Calculated properties

compound & symmetry & system & functional & remark & result & experiment \\
\hline
Zr₂VRu₃Si₃ & Amm2 & -3% axial strain in the [100] direction & DFT-PBEsol & - & density of states within about 0.2 eV of the Fermi level 0.744 states/eV per atom; spin polarisation near the Fermi level 3.17 %; energy relative to the unstrained cell 6.354 meV/atom; uniaxial stress, positive in tension -4.422 GPa & - \\
MoTa₂ & P-3m1 & - & DFT-PBEsol & - & density 15.08 g/cm³; mean distance to the nearest neighbour 2.753 Å; lattice constant a 4.514 Å; lattice constant c 2.856 Å; mean distance from the Mo site to its 8 nearest neighbours 2.779 Å & - \\
Zn₄S₃O & Cm & - & PBEsol+D3 & - & volume 17.0 Å³/atom & - \\
TaNb₅P₆ & Pmm2 & - & PET-OMAD-S (machine-learned potential) & - & formation energy -1.08 eV/atom & - \\
VSnO₄ & Pnc2 & - & r2SCAN0 & - & magnetic moment 0.17 μB/atom & - \\
HfZrSi₂O₈ & I-4m2 & -4.5% equibiaxial strain in (110) & DFT-r2SCAN & - & theoretical band gap 5.31 eV & - \\
SrZnF₄ & P4/mmm & - & PW91 & - & volume 13.6 Å³/atom & SrZnF4 (I41/a): volume 14.42 Å³/atom (diffraction) \\
CdSnSb₂ & R3m & - & PET-OMAD-S (machine-learned potential) & - & formation energy 0.04 eV/atom & - \\
TaMo₂N₃ & P-6m2 & +2% axial strain in the [0001] direction & DFT-PBEsol & doubtful & energy relative to the unstrained cell 8.793 meV/atom & - \\
LaFe₂P₂ & I4/mmm & - & DFT-PBEsol & - & density of states within about 0.2 eV of the Fermi level 0.747 states/eV per atom & - \\
CuZn₂AlS₄ & I-42m & - & PET-MAD-S 1.6 (machine-learned potential) & - & elastic constant C44 45.95 GPa & - \\
CsAu₃O₂ & P-3m1 & -2.25% equibiaxial strain in (10-10) & DFT-PBE & - & strain normal to the (10-10) plane 2.291 % & - \\
CsRbSCl6 & P42/mmc & - & PET-MAD-S 1.6 (machine-learned potential) & - & volume 28.8 Å³/atom & - \\
MgSnN₂ & P3m1 & -0.8% equibiaxial strain in (11-20) & MACE-MPA-0 (machine-learned potential) & - & volume 14.4 Å³/atom & - \\
SiO₂ & Cc & - & PET-OMAD-S (machine-learned potential) & - & volume 15.4 Å³/atom & volume 14.74 Å³/atom (diffraction) \\
hexagonal La₂O₃ & P-3m1 & +6.75% shear deformation between [1-100] and [11-20] & WC & without LO-TO splitting & highest zone-center phonon 443 cm-1 & unstrained La2O3 (P-3m1): highest zone-centre phonon 408 cm⁻¹ (single crystal, Raman spectroscopy) \\